Simulation summary

## Y2AlInO6 (space group P21/c)
HSE results
calculated bandgap energy: 5.83 eV

## YScInN3 (space group #107), +0.8% biaxial strain parallel to (001)
LDA results
calculated bandgap energy: 0.51 eV

## V3C2N (space group #71), +1.5% biaxial strain parallel to (001)
PBEsol+DMFT results
long-time d-shell moment in the paramagnet (maximum over sites): 0.211 μB
instantaneous d-shell moment (maximum over sites): 1.750 μB
QP mass enhancement: 1.292

## ordered Ge0.75Si0.25O2 (space group #71), in the unit cell of Sn3SiO8
HSE results
calculated bandgap energy: 1.58 eV

## La2Pt4ZnAg3 (space group #21), +2% biaxial strain parallel to (100)
rev-vdW-DF2 results
density of states within about 0.2 eV of the Fermi energy: 0.365 states/eV per atom

## Hg2AuCu (space group #123)
r2SCAN+SOC results
cell volume per atom: 17.8 Å³/atom

## La2GdPb9 (space group #164)
HISS results
calculated bandgap energy: 0.00 eV

## fcc Cu, uniaxial [001] strain of +2%
HISS results
calculated bandgap energy: 0.00 eV
experiment: unstrained Cu (Fm-3m): band gap 0 eV (a metal, no gap)

## BaNa2HfSe3S (space group #8)
r²SCAN results
remark: without LO-TO splitting
highest phonon wavenumber at q = 0 (without LO–TO splitting): 357 1/cm

## ordered Ba0.5Sr1.5MgAs2 (space group #8)
PBEsol+D3(BJ) results
calculated bandgap energy: 0.90 eV

## PdNb2S4Te2 (space group #12)
r2SCAN+D3(BJ) results
ρ_calc: 5.748 g/cm³
⟨dNN⟩: 2.467 angstrom
length of lattice vector a: 12.89 angstrom
cell parameter along the b axis: 3.322 angstrom
c-axis length: 10.02 angstrom
conventional unit cell angle β: 114.5 deg

## LiScC (space group #216), uniaxial [111] strain of +2%, laterally clamped
LDA results
elastic strain energy: 2.567 meV per atom
axial stress under uniaxial loading (tensile positive): 3.554 GPa

## Sr3BeN2O (space group #123)
r2SCANh results
cell volume per atom: 17.1 Å³/atom

## ordered GaSb0.75P0.25 (space group #215)
LDA (VWN) results
density of states within about 0.4 eV of the Fermi energy: 0.066 states/eV per atom

## CaLaRu2Sn2 (space group P4mm)
GGA-PBEsol results
density of states within about 0.4 eV of the Fermi energy: 0.601 states/eV per atom

## RuCu2Al2 (space group #156)
GGA-PBEsol results
formation energy per atom: -0.16 eV/atom

## Fe2CoIr6 (space group #162)
r2SCAN+SOC results
density of states within about 0.4 eV of the Fermi energy: 0.892 states/eV per atom
maximum spin magnetic moment on a single atom: 3.072 μB
maximum absolute site-resolved orbital moment m_orb: 0.095 μB

## HgZnSi2P4 (space group I-4)
DD-r2SCANH+SOC results
calculated bandgap energy: 2.22 eV

## Rb2MgCl2Br2 (space group #139)
GGA-PBEsol results
incompressibility: 21 GPa

## BeZnSe2 (space group #156), uniaxial [0001] strain of -4.5%, laterally clamped
r²SCAN results
elastic strain energy: 21.99 meV per atom
axial stress under uniaxial loading (tensile positive): -7.953 GPa

## NaSrIrH6 (space group P3m1)
r²SCAN results
electron band mass: 0.96 m0

## AuCuGa2O4 (space group #187), P = 8 GPa
MACE-MPA-0 (machine-learned potential) results
remark: without LO-TO splitting
highest phonon wavenumber at q = 0 (without LO–TO splitting): 682 1/cm

## KGaGeBrCl5 (space group #1)
GGA-PBEsol results
modulus of rigidity (Hill average): 5.82 GPa
Young's modulus E in the Hill approximation: 15.42 GPa
Poisson's ratio (Hill): 0.325
polycrystalline longitudinal elastic wave velocity vl: 2.817 km/s
transverse sound velocity vt of the polycrystalline aggregate: 1.435 km/s

## ScRuNiIn (space group #216)
PET-OMat-S (machine-learned potential) results
modulus of rigidity (Hill average): 60.54 GPa
Young's modulus E in the Hill approximation: 158.5 GPa
C11: 199.5 GPa
C12: 107.3 GPa
C44: 72.65 GPa
Poisson's ratio (Hill): 0.309

## BeMg3SeS3 (space group Cm)
PBEsol+D3(BJ) results
electron band mass: 0.25 m0

## Zn6Ag2B (space group #225)
GGA-PBEsol results
formation energy per atom: 0.19 eV/atom

## chalcostibite CuSbS2 (space group #62), uniaxial [100] strain of +3%
PET-MAD-S 1.6 (machine-learned potential) results
orientation-averaged phonon thermal conductivity at 300 K: 2.595 W/m-K
isotropic average of the lattice thermal conductivity tensor at 300 K in the absence of isotopic disorder: 2.602 W/m-K
experiment: unstrained CuSbS2 (Pnma): thermal conductivity 1.5 W/(m K) (300 K)

## Cs2K2Cu3Ag (space group #25)
BEEF-vdW results
formation energy per atom: 0.16 eV/atom

## PtNiSi (space group P42/mmc)
r²SCAN results
cell volume per atom: 13.9 Å³/atom

## SrPt2SiAl (space group I-4m2)
MS0 results
density of states within about 0.2 eV of the Fermi energy: 0.441 states/eV per atom

## Cd2HgSTe2 (space group #8)
Stillinger-Weber (force field) results
cell volume per atom: 30.6 Å³/atom

## ordered Mg0.2Cd0.8S (space group #82)
r²SCAN results
cell volume per atom: 24.8 Å³/atom